Calculated properties

| crystal | symmetry | system | theory | remark | result | expt. |
|---|---|---|---|---|---|---|
| Ti<sub>3</sub>Mn<sub>2</sub>Pd | P4/mmm | - | HSE06 | doubtful: the average over energy may be far from the value at the Fermi level itself, and can even change the other way | N(E) within ~0.2 eV of E<sub>F</sub> 0.131 states/eV per atom | - |
| TaMnSe<sub>5</sub> | P2<sub>1</sub>/m | +0.75% uniaxial strain along [010] | rVV10 | not the ground state | N(E) within ~0.4 eV of E<sub>F</sub> 0.404 states/eV per atom; DOS spin polarization near E<sub>F</sub> 22.95 %; maximum spin magnetic moment on a single atom 3.444 μ_B; energy relative to the unstrained structure 0.422 meV per atom; longitudinal stress in uniaxial tension (+) or compression (−) 0.805 GPa | - |
| Fe<sub>5</sub>RhPt<sub>2</sub> | I4/mmm | - | LDA | - | N(E) within ~0.2 eV of E<sub>F</sub> 1.340 states/eV per atom; DOS spin polarization near E<sub>F</sub> 3.38 %; maximum spin magnetic moment on a single atom 2.499 μ_B | - |
| Pb<sub>2</sub>CdSnS<sub>4</sub> | R-3m | on the lattice of Pb2CdSnSe4 | r2SCAN | - | theoretical minimum direct energy gap 0.846 eV | - |
| In<sub>2</sub>Au<sub>4</sub>BiSb | Amm2 | - | HSE06 | - | theoretical E<sub>gap</sub> 0.00 eV | - |
| Au<sub>7</sub>AgCuSn<sub>3</sub> | Imm2 | +2.4% uniaxial strain along [010] | PBEsol | - | theoretical E<sub>gap</sub> 0.00 eV | - |
| WSi<sub>4</sub>C<sub>5</sub> | R3m | - | r2SCAN | - | N(E) within ~0.2 eV of E<sub>F</sub> 0.191 states/eV per atom | - |
| VS2H | R3m | - | EV93 | - | directional harmonic mean hole mass ⟨1/m<sub>h</sub>*⟩⁻¹ 3.164 m_e | - |
| layered perovskite SRO214 | I4/mmm | - | MACE-MPA-0 (machine-learned potential) | - | ΔE<sub>f</sub> -2.23 eV atom⁻¹ | - |
| bismuth orthoniobate (BiNbO<sub>4</sub>) | I4<sub>1</sub>/amd | - | PBEsol | - | theoretical E<sub>gap</sub> 2.71 eV | BiNbO4 (phase not stated): band gap 2.6 eV |
| VSnPtSe<sub>6</sub> | Cm | spins alternating (110) planes | HSE06+D3(BJ) | - | net magnetization 0.00 μB/atom | - |
| MgCd<sub>3</sub>Zn<sub>2</sub>Se<sub>6</sub> | Cm | -1.5% biaxial strain in the (001) plane, other dimensions held | PET-OMat-S (machine-learned potential) | - | energy relative to the unstrained structure 4.191 meV per atom; average in-plane normal stress (+ tensile, − compressive) -1.696 GPa | - |
| C<sub>8</sub>H<sub>5</sub>IN<sub>4</sub> | P-1 | at 3 GPa | HSE06+D3(BJ) | - | theoretical minimum direct energy gap 3.373 eV | - |
| rhenium ditelluride (ReTe<sub>2</sub>) | P-6m2 | on the lattice of WTe2 | r2SCAN+rVV10 | doubtful | maximum spin magnetic moment on a single atom 1.041 μ_B | - |
| KLaSn<sub>2</sub>O<sub>6</sub> | P4/mmm | - | PBEsol | without LO-TO splitting | highest-frequency Γ mode without LO–TO splitting 732 cm^-1 | - |
| ordered In<sub>0.5</sub>Ga<sub>0.5</sub>P | P3m1 | +0.75% biaxial strain in the (0001) plane | HSE06 | - | theoretical minimum direct energy gap 1.387 eV | unstrained In0.5Ga0.5P (alloy, F-43m): band gap 1.9 eV (298 K, direct, random alloy (disordered Ga/In)) |
| Cs<sub>5</sub>AuAsP | R-3m | R-3m order with 0% unlike pairs | SevenNet-0 (machine-learned potential) | - | ΔE<sub>f</sub> -0.36 eV atom⁻¹ | - |
| Cd3Al2P4 | C2/c | - | PBEsol | without LO-TO splitting | highest-frequency Γ mode without LO–TO splitting 437 cm^-1 | - |
| chalcopyrite copper indium selenide | - | +5.4% shear strain between [001] and [100] | HSE06 | - | theoretical E<sub>gap</sub> 0.65 eV | unstrained CuInSe2 (chalcopyrite, I-42d): band gap 1.04 eV (single crystal, 300 K, spectroscopic ellipsometry) |
| Ni<sub>5</sub>In<sub>2</sub> | Cccm | +3% biaxial strain in the (001) plane | PET-OMat-S (machine-learned potential) | - | energy relative to the unstrained structure 16.12 meV per atom; average in-plane normal stress (+ tensile, − compressive) 6.100 GPa | - |
| LaCoH<sub>5</sub> | Immm | at 6 GPa | r2SCAN | - | N(E) within ~0.2 eV of E<sub>F</sub> 0.098 states/eV per atom | - |
| BaNaAlF<sub>6</sub> | P312 | at 1.5 GPa | HSE06 | - | volume per atom 15.1 Å^3/atom | BaNaAlF6 (Pna21) at ambient pressure: volume 13.93 Å³/atom (diffraction) |
| D019 Fe<sub>3</sub>Ge | - | -2.4% biaxial strain in the (0001) plane | PBEsol | - | net magnetization 1.50 μB/atom | unstrained Fe3Ge (ε (hexagonal), P63/mmc): saturation moment per atom 1.65 μB |
| ZrSe<sub>2</sub>O<sub>6</sub> | P-3m1 | - | SCAN+rVV10 | - | directional harmonic mean hole mass ⟨1/m<sub>h</sub>*⟩⁻¹ 1.965 m_e | - |